DFT results

orthorhombic Ca2Si in Pnma by r2SCAN -> nearest-neighbour Ca–Si distance 2.98 Å
tetragonal YCoGa3Ge in I4mm, tetragonal by r2SCAN -> yttrium 4d density of states at the Fermi energy per eV per yttrium atom 0.29, cobalt 3d density of states at the Fermi energy per eV per cobalt atom 0.50, gallium 4s density of states at the Fermi energy per eV per gallium atom 0.031, gallium 4p density of states at the Fermi energy per eV per gallium atom 0.13, germanium 4s density of states at the Fermi energy per eV per germanium atom 0.019, germanium 4p density of states at the Fermi energy per eV per germanium atom 0.15
bismuthinite (Bi2S3) in Pnma, orthorhombic by HSE06 -> theoretical bandgap energy 2.0 eV [measured: band gap = 1.3 eV (orthorhombic)]
tetragonal MnSe in P4/nmm, tetragonal by r2SCAN+rVV10 -> mean atomic volume 23 Å^3/atom [measured: MnSe (P63mc): volume = 24.70 Å³/atom (diffraction)]